First-principles data

r2SCAN gives MgCd2SnO4 [P3m1, no. 156] (with the lattice vectors of MgCd2ZnO4) a computed band gap of 0.00 eV.
PBE gives NaScBi2As2 [Pmm2] a computed band gap of 0.00 eV.
WC gives FeSb [P63/mmc] a computed band gap of 0.00 eV.
GW (G₀W₀@PBE) gives matlockite-type bismuth oxychloride (under uniaxial strain of +2% in the [001] direction) a computed band gap of 3.60 eV. As measured, unstrained BiOCl (P4/nmm) has a band gap of 3.2 eV (indirect).
HSE06@PBE predicts that MgZnO2 [Pm, no. 6] has a computed band gap of 3.56 eV. Experimentally, Mg0.5Zn0.5O (alloy) has a band gap of 4.5 eV (film, metastable solid solution).
HSE06 predicts that a freestanding sheet of VHfS2Se2 has a computed band gap of 0.00 eV.
GW (G₀W₀@PBE) predicts that cubic perovskite lead metastannate has a computed band gap of 2.64 eV. As measured, PbSnO3 (Fd-3m) has a band gap of 2.8 eV (powder, UV-vis diffuse reflectance).
LDA gives Ta3W2C5 [R-3m, no. 166] a computed band gap of 0.00 eV.
rev-vdW-DF2 gives CuSn3O4 [P4mm, no. 99] ((100) biaxial strain, ε = +4.5%) a computed band gap of 0.00 eV.
PBE gives InGaPSb [Pmm2, no. 25] (+2.4% biaxial (100) strain at constant perpendicular cell length) a computed band gap of 0.00 eV.
rev-vdW-DF2 gives WMo4 [Fmmm, no. 69] ([001], [010] shear strain component = +3.6%) a computed band gap of 0.00 eV.
r2SCAN predicts that BaPbZr2O6 [I4mm, no. 107] ((001) biaxial strain, ε = -0.8%) has a computed band gap of 3.86 eV.
PW91 gives NaTaS3 [Amm2, no. 38] a computed band gap of 0.00 eV.
HSE06 gives WMo3S6Te2 [Imm2, no. 44] a computed band gap of 0.65 eV.
revPBE predicts that Ge3SSeTe [P3m1, no. 156] has a computed band gap of 0.45 eV.
HSE06@PBE gives Na2PdF6 [Fm-3m] a computed band gap of 4.28 eV.
r2SCAN gives InLiO [P4/mmm, no. 123] (-2.25% biaxial (001) strain at constant perpendicular cell length) a computed band gap of 0.00 eV.
r²SCAN+rVV10 predicts that W3MoS4Se4 [Pm, no. 6] (under uniaxial strain of -1.5% in the [010] direction) has a computed band gap of 0.85 eV.
HSE06@PBE predicts that MgSiAs2 (magnesium silicon arsenide) [I-42d, no. 122] (with the lattice vectors of MgSiP2) has a computed band gap of 1.42 eV. Measurements on unstrained MgSiAs2 (I-42d) find a band gap of 1.83 eV.
RPBE gives CoCu [P-6m2, no. 187] (under uniaxial strain of +2% in the [11-20] direction) a computed band gap of 0.00 eV.
rev-vdW-DF2 gives alpha-AuO2F6 (P = 2 GPa) a computed band gap of 0.00 eV.
PBE0 gives Pb4IBr7 [Cm, no. 8] a computed band gap of 3.95 eV.
PBEsol gives TaNbP2 [Pc, no. 7] (+1.5% biaxial (001) strain at constant perpendicular cell length) a computed band gap of 0.00 eV.
PBEsol predicts that CdGeNAs [P3m1] (at 2 GPa) has a computed band gap of 0.00 eV.